According to rev-vdW-DF2, Cr3CP (space group Cmcm) (spin polarisation off) has a calculated band gap of 0.00 eV.

At the HSE06 level, BiAg6Au2 (space group Immm) (+0.75% [100]/[001] shear strain) shows a calculated band gap of 0.00 eV.

At the N12-SX level, Al4In2P3Sb3 (space group P-4m2) shows a calculated band gap of 1.20 eV.

At the B3LYP level, delafossite CuYO2 (space group R-3m) ((0001)-plane biaxial strain: +3%) shows a calculated band gap of 4.45 eV. Experiment gives unstrained CuYO2 (phase not stated) an optical gap of 3.5 eV.

At the HSE06 level, cubic SrSnO3 (space group Pm-3m) (+3% biaxial strain in the (111) plane) (remark: doubtful: two programs disagree under PBEsol) shows a calculated band gap of 2.52 eV. Experiment gives unstrained SrSnO3 (perovskite, Pnma) an optical gap of 4.06 eV.

According to r2SCAN, Ca4Zr3O10 (space group I4/mmm) has a calculated band gap of 3.68 eV.

According to PBEsol, BaTi2O5 (space group C2/m) has a calculated band gap of 1.84 eV. Experiment gives BaTi2O5 (C2) an optical gap of 3.4 eV (roughly, at an unstated temperature, from the optical absorption edge, on a single crystal).

According to PBEsol, Al6Cu2CoIr (space group P3m1) (+2.25% [0001]/[1-100] shear strain) has a calculated band gap of 0.00 eV.

According to optB88-vdW, L10 RhV ([100] axis strained uniaxially by +2%) has a calculated band gap of 0.00 eV.

At the CAM-B3LYP level, MnPbLi2Cl6 (space group P-1) (uud state) shows a calculated band gap of 7.56 eV.

At the WC level, PdSrH6 (space group R-3m) (using the SrNiH6 cell parameters) shows a calculated band gap of 1.26 eV.

At the HSE06 level, Cs3SF (space group Pm-3m) shows a calculated band gap of 2.93 eV.

At the HSE06 level, NiSr3O4 (space group Pm-3m) (remark: not the ground state) shows a calculated band gap of 2.45 eV.

At the PBEsol level, RhMoTi2 (space group Fm-3m) shows a calculated band gap of 0.00 eV.

According to HISS, AlCr2C (space group R3m) has a calculated band gap of 0.00 eV. In experiments on AlCr2C (MAX phase, P63/mmc), the band gap is 0 eV (a metal, no gap).

According to HSE06, Be2Zn2STe3 (space group R3m) (+2.25% shear strain between [11-20] and [0001]) has a calculated band gap of 1.68 eV.

According to r2SCAN+D3(BJ), C6H16Cu2N2O12 (space group P-1) (at 0.5 GPa) has a calculated band gap of 0.48 eV.

According to r2SCAN, RuTiSrBaO6 (space group F-43m) ([111] axis strained uniaxially by +3%) has a calculated band gap of 0.00 eV.

At the PBEsol level, Al4Li3La2Mg (space group P-4m2) shows a calculated band gap of 0.00 eV.

According to HSE12, rhombohedral TaBiBa2O6 (+1.2% [1-100]/[0001] shear strain) has a calculated band gap of 3.89 eV. In experiments on TaBiBa2O6 (R-3), the band gap is 3.2 eV (film, 40 nm, optical absorption).

According to HSE12s, AuNb8 (space group I4/mmm) ((001)-plane biaxial strain: -2%) has a calculated band gap of 0.00 eV.

According to HSE06, chalcopyrite AgAlS2 (space group I-42d) has a calculated band gap of 3.18 eV. In the lab, AgAlS2 (I-42d) shows a band gap of 3.19 eV (single crystal, 300 K, thermoreflectance).

According to HSE06, MgRbCsI4 (space group Cmmm) has a calculated band gap of 3.57 eV.

According to r2SCAN, SnS2 (space group R-3m) (at 1 GPa) has a calculated band gap of 1.60 eV. Experimentally, SnS2 (P-3m1) has a band gap of 2.1 eV (n-type).